DFT results

r2SCAN predicts that Fe₂Co₄BeB₂ (space group I4/mcm) has a volume per atom of 9.1 A^3/atom.
r2SCAN+rVV10 gives Cu₂IO₆ (space group C2) a volume per atom of 10.6 A^3/atom.
r2SCAN predicts that TlCu₂InTe₄ (space group I4̄) has a volume per atom of 30.9 A^3/atom.
HSE06 predicts that cubic barium metatitanate (space group Pm3̄m) has a volume per atom of 12.6 A^3/atom. As measured, BaTiO3 (Pm-3m) has a volume of 12.86 Å³/atom (diffraction).
PBE gives Sr₂BeAs₂ (space group Ibam) a volume per atom of 25.3 A^3/atom.
r2SCAN+rVV10 gives P₅Te (space group C2/m) a volume per atom of 22.5 A^3/atom.
r2SCAN gives Rb2WAs2 (space group Ibam) a volume per atom of 33.1 A^3/atom.
r2SCAN predicts that DyCuSb₂ (space group P4/nmm) has a volume per atom of 22.7 A^3/atom.
r2SCAN+rVV10 predicts that Ni₄S₃Br₂ (space group R3̄m) has a volume per atom of 16.8 A^3/atom.
r2SCAN+U+rVV10 gives iron dihydroxide (space group P3̄m1) a volume per atom of 8.2 A^3/atom. In the lab, Fe(OH)2 (Cmcm) shows a volume of 7.45 Å³/atom (diffraction).
r2SCAN gives TlSr2TaO6 (space group P21/c) a volume per atom of 14.0 A^3/atom.
r2SCAN+U gives LiWF₆ (space group P1̄) a volume per atom of 12.8 A^3/atom.
r2SCAN gives Lu₂HfRe₅Al (space group P3̄m1) a volume per atom of 17.5 A^3/atom.
PBE predicts that B2 ScRu (space group Pm3̄m) has a volume per atom of 16.6 A^3/atom. When it is measured, the volume is 16.43 Å³/atom (diffraction).
r2SCAN+D3 predicts that MgVO2(OH)2 (space group Cc) has a volume per atom of 8.1 A^3/atom.
r2SCAN+rVV10 predicts that Cs₃As₂Cl₉ (space group P3̄m1) has a volume per atom of 29.5 A^3/atom.
r2SCAN+rVV10 predicts that CsAu(CN)2 (space group R-3m) has a volume per atom of 29.1 A^3/atom.
PBE gives Li₃Al (space group Cmcm) (without spin polarization) a volume per atom of 16.9 A^3/atom.
r2SCAN predicts that KAgBi₂Se₄ (space group Imma) has a volume per atom of 27.5 A^3/atom.
r2SCAN gives LiTiF₄ (space group I4₁md) a volume per atom of 11.2 A^3/atom.
r2SCAN predicts that KRuF5 (space group C2/m) has a volume per atom of 15.7 A^3/atom.
r2SCAN gives KTaS3 (space group P63mc) a volume per atom of 25.7 A^3/atom.
PBE predicts that LaTa₂O₆ (space group P4/mmm) has a volume per atom of 14.2 A^3/atom.
r2SCAN+rVV10 predicts that K₃Au₃Bi₂ (space group R3̄m) has a volume per atom of 30.0 A^3/atom.
PBE gives europium(II) orthophosphate (space group R3̄m) a volume per atom of 30.0 A^3/atom.
r2SCAN+rVV10 predicts that Cu2MgO4 (space group R-3m) has a volume per atom of 9.7 A^3/atom.
r2SCAN+D4 predicts that SOCl2 (space group C2) has a volume per atom of 23.9 A^3/atom.
rev-vdW-DF2 predicts that α-germanium(II) sulfide has a volume per atom of 20.6 A^3/atom. When GeS (Pnma) is measured, the volume is 20.54 Å³/atom (diffraction).
r2SCAN gives ScMnH8 (space group P-42m) a volume per atom of 6.5 A^3/atom.
r2SCAN predicts that Tl₄PbO₃ (space group P3m1) has a volume per atom of 23.1 A^3/atom.
r2SCAN+rVV10 predicts that Rh₂I₅Cl (space group Cc) has a volume per atom of 31.0 A^3/atom.
r2SCAN predicts that Sr₂Y₂Fe₄O₁₁ (space group Pm) has a volume per atom of 12.2 A^3/atom.